DFT results

Task: estimate the LDA result for Fe3Cu (space group P4/mmm, tetragonal) (lattice parameters set to Fe3Ir values).
Answer: net moment 1.90 μB per atom

Task: estimate the r²SCAN result for Ta7W (space group C2/m, monoclinic) (shear strain of +6.75% between the [010] and [001] directions).
Answer: density of states within about 0.2 eV of the Fermi level 1.090 states/eV per atom, energy relative to the unstrained cell 17.01 meV/atom and shear stress 4.525 GPa

Q: What does HSE06+D3 give for C6H6S6 (space group P21/c, monoclinic) (uniaxial strain ε = +0.8% along [010])?
A: The volume is 14.1 Å³ per atom.
Measurements on unstrained C6H6S6 (P21/c) find a volume of 14.51 Å³/atom (293 K, diffraction).

Task: estimate the GGA-PBEsol result for TaNbInB (space group P-3m1, trigonal).
Answer: elastic constant C33 275.2 GPa, elastic constant C44 115.7 GPa, Poisson's ratio (Hill average) 0.252, longitudinal speed of sound in a polycrystal 5.331 km/s, transverse speed of sound in a polycrystal 3.070 km/s and elastic Debye temperature 402.3 K

Task: estimate the PET-MAD-S 1.6 (machine-learned potential) result for Si2Te5 (space group C2/m, monoclinic).
Answer: volume 32.3 Å³ per atom

Task: estimate the PET-MAD-S 1.6 (machine-learned potential) result for Cs2PtI6 (space group Fm-3m, cubic).
Answer: volume 42.4 Å³ per atom
Experiment gives it a volume of 40.73 Å³/atom (diffraction).

Q: What does HSE06 give for Sc5Ga3N8 (space group P2/m, monoclinic)?
A: The volume is 10.6 Å³ per atom.

Q: What does HSE06 give for AlGaN2 (space group P3m1, trigonal) (uniaxial strain ε = +1.2% along [11-20])?
A: The calculated band gap is 3.72 eV.

Q: What does PET-OMAD-S (machine-learned potential) give for Ta5Au (space group C2/m)?
A: The bulk modulus is 193 GPa.

Q: What does HSE06 give for Sr3WO6 (space group C2/m, monoclinic) ((010) plane strained biaxially by +2%)?
A: The calculated smallest direct gap is 4.591 eV, the hole mass (harmonic mean over directions) is 2.264 m_e, the energy relative to the unstrained cell is 7.277 meV/atom and the mean in-plane stress, positive in tension is 3.946 GPa.

Task: estimate the GGA-PBEsol result for Co5Al (space group P-62m) (+2% biaxial strain in the (0001) plane).
Answer: net moment 1.14 μB per atom

Task: estimate the HSE06 result for Sn2Si4C5Ge (space group Pmm2, orthorhombic) (pressure: 10 GPa).
Answer: calculated band gap 0.00 eV

Q: What does GGA-PBEsol give for Gd4SnPTe2 (space group Cmmm, orthorhombic) (P2/m ordering, 62% unlike pairs)?
A: The volume is 27.4 Å³ per atom.

Task: estimate the PET-OMat-S (machine-learned potential) result for Ti6MoFe (space group I4/mmm, tetragonal) (uniaxial strain ε = +0.75% along [001]).
Answer: volume 15.9 Å³ per atom

Task: estimate the PET-MAD-S 1.6 (machine-learned potential) result for stannite Cu2ZnSiTe4 (space group I-42m) (-3% uniaxial strain along [110]).
Answer: energy relative to the unstrained cell 5.300 meV/atom and uniaxial stress, positive in tension -2.111 GPa

Task: estimate the GGA-PBEsol result for Pb2HgS2Cl2 (space group C2/m, monoclinic) ((001) biaxial strain, ε_∥ = +3%, ε_⊥ = 0).
Answer: hole mass (harmonic mean over directions) 1.497 m_e, energy relative to the unstrained cell 9.942 meV/atom and mean in-plane stress, positive in tension 1.828 GPa